compound  symmetry  system  theory  remark  result  experiment
Ag  P6/mmm  -  PBEsol  -  N(E) within ~0.2 eV of E<sub>F</sub> 0.263 states/eV per atom; average Fermi velocity 12.94 10⁵ m/s  -
AlGaP<sub>2</sub>S<sub>8</sub>  C2  -  PBEsol  -  formation energy per atom -0.47 eV/atom  -
HfZr<sub>2</sub>Nb<sub>2</sub>N<sub>5</sub>  Immm  -  PET-OMat-S (machine-learned potential)  -  formation energy per atom -1.47 eV/atom  -
ZnGePAs  I212121  +2% uniaxial strain along [010]  PBE  -  V/N 22.1 A^3/atom  -
MnFeCo<sub>3</sub>Ni<sub>3</sub>  P-4m2  +1.2% biaxial strain in the (001) plane  PET-OMat-S (machine-learned potential)  -  V/N 11.2 A^3/atom  -
ZrAs<sub>2</sub>  Pnma  +1.5% biaxial strain in the (100) plane  PBE  -  lattice parameter a 6.786 angstrom; lattice constant b 3.774 angstrom; unit-cell edge length c 9.263 angstrom; ρ<sub>calc</sub> 6.750 g cm⁻³; mean nearest-neighbor separation 2.764 angstrom; shortest center-to-vertex distance in the As coordination polyhedron 2.620 angstrom  ZrAs2 (orthorhombic Pnma): a = 6.802, b = 3.689, c = 9.031 Å (Pnma setting, powder X-ray diffraction, on the paper's own axes)
Mg<sub>2</sub>Pd  P6<sub>2</sub>22  -  PET-OMat-S (machine-learned potential)  -  lowest zone-center optical phonon frequency (negative if imaginary) 43.66 cm^-1  -
Ca<sub>2</sub>BiTaO<sub>6</sub>  P2<sub>1</sub>/c  -  PBEsol  -  V/N 13.7 A^3/atom  -
TiMoN<sub>2</sub>O<sub>2</sub>  C2/m  -0.5% biaxial strain in the (010) plane  PET-OMat-S (machine-learned potential)  -  V/N 12.7 A^3/atom  -
MgCdSn2O6  R3  -  PW91  -  hole effective mass (harmonic mean over directions) 2.360 m₀  -
cotunnite (PbCl<sub>2</sub>)  -  +1.6% uniaxial strain along [100]  PBEsol  -  V/N 25.8 A^3/atom  unstrained PbCl2 (Pnma): volume 25.91 Å³/atom (diffraction)
antiperovskite Cr3GaN  Pm-3m  -  r2SCAN  -  N(E) within ~0.2 eV of E<sub>F</sub> 0.920 states/eV per atom  -
PbZnTe2  R-3m  at 2 GPa  LDA  -  N(E) within ~0.2 eV of E<sub>F</sub> 0.199 states/eV per atom; average Fermi velocity 6.411 10⁵ m/s  -
Li<sub>8</sub>VO<sub>6</sub>  R-3  -  PBE  doubtful  spin polarization near E<sub>F</sub> 99.66 %  -
LiPSe<sub>2</sub>  Cc  -  PET-MAD-S 1.6 (machine-learned potential)  -  bulk modulus B<sub>0</sub> 21 GPa  -
W<sub>4</sub>S<sub>3</sub>Se<sub>4</sub>Te  P3m1  at 1 GPa  HSE06@PBE  -  calculated E<sub>g</sub> (direct) 1.197 eV  -